C$_7$H$_6$Cl$_4$N$_2$O$_2$ (No. 9); HSE06+D3; theoretical band gap: 3.89 eV
Ag$_2$HgSnS$_2$Se$_2$ (No. 42); HSE06; theoretical band gap: 0.63 eV
BaNb$_5$O$_8$ (barium niobium oxide) (No. 83), under biaxial strain of +1.5% in the (001) plane, other dimensions fixed; HSE06; theoretical band gap: 0.00 eV
Hf$_2$TiSiO$_8$ (No. 10); HSE06; theoretical band gap: 3.73 eV
Ga$_2$AlNP$_2$ (No. 156); BEEF-vdW; theoretical band gap: 0.00 eV
CoPt2Ni9 (P-3m1); PBEsol; theoretical band gap: 0.00 eV
beta-quartz germanium(IV) oxide; HSE06; theoretical band gap: 5.27 eV; vs measured: GeO2 (amorphous): optical gap = 5.6 eV (absorption edge, fused glass)
tantalum disulphide (No. 166), -2% [11$\bar{2}$0] uniaxial strain; HSE03; theoretical band gap: 0.00 eV
tetradymite Bi$_2$Te$_2$S; rev-vdW-DF2; theoretical band gap: 0.17 eV; vs measured: band gap = 0.22 eV (polycrystal, from the Seebeck coefficient against temperature)
Fe4CoNi15 (P4/mmm), -3% uniaxial strain along [110]; r²SCAN; theoretical band gap: 0.00 eV
Fe$_7$Sn intermetallic (No. 139); TPSS; theoretical band gap: 0.00 eV
BiCrI6 (C2); DD-RSH-CAM; theoretical band gap: 2.23 eV